hybrid DFT (HSE06) run on Ba2CdB6O12 [R-3] finished: calculated band gap E_g = 6.26 eV [expt.: band gap = 4.59 eV (powder, UV-vis-NIR diffuse reflectance)]
DFT (r2SCAN) run on AuTa5 [Cmmm, no. 65], Cd at infinite dilution finished: Cd solution enthalpy = 0.25 eV, enthalpy of solution of Cd at saturation = 0.34 eV, ΔV_rel(Cd) = 1.4 Å^3
DFT (r2SCAN) run on La4AsTe7 [P-4m2] finished: compression modulus = 58 GPa
DFT (r2SCAN) run on La2Pd3Cd [Pnma], (013) surface finished: E_surf = 1.05 J/m2
hybrid DFT (HSE06) run on As2MgO7Sr [P2_1/c, no. 14] finished: calculated band gap E_g = 5.72 eV
r²SCAN+rVV10 run on Cu2Sb2Sr [P4/nmm, no. 129] finished: lowest E_f (antisite pair) = 1.73 eV
RPA on RPBE's orbitals, for r²SCAN+rVV10's lowest face run on MgRu2Sb [Fm-3m] finished: RPA surface energy = 1.88 J/m2
r²SCAN+rVV10 run on C6H12O8·H2O [P-1, no. 2] finished: density = 1.82 g/cm³, ΔE vs. competing phases = 174 meV atom⁻¹, E_coh = 4.35 eV per atom
DFT (r2SCAN) run on GdI6Tl3 [C2, no. 5] (remark: the magnetic order is undecided) finished: net spin moment = 0.70 μB per atom
an optimally tuned hybrid with spin-orbit coupling run on NbO4Sb [P-1, no. 2] finished: calculated band gap E_g = 3.81 eV [expt.: NbO4Sb (Pna21): band gap = 3.12 eV (powder)]
DFT (r2SCAN) run on cubic Al3Zr(221) slab finished: E_surf = 1.40 J/m2
DFT (r2SCAN) run on Te3ThTl2(011) slab [C2/m, no. 12] finished: E_surf = 0.29 J/m2
DFT (r2SCAN) run on AuHg [P6_3/mmc, no. 194] finished: compression modulus = 77 GPa
hybrid DFT (HSE06) run on β′-Gd2Mo3O12 finished: calculated E_g^dir = 5.11 eV, calculated energy gap including spin-orbit interaction = 5.09 eV
RPBE run on PdAuIn2 [P-3m1], (02-21) surface finished: E_surf = 0.55 J/m2
hybrid DFT (HSE06) run on B10CaLa2O19 [C2, no. 5] finished: calculated band gap E_g = 7.58 eV [expt.: band gap = 8.3 eV]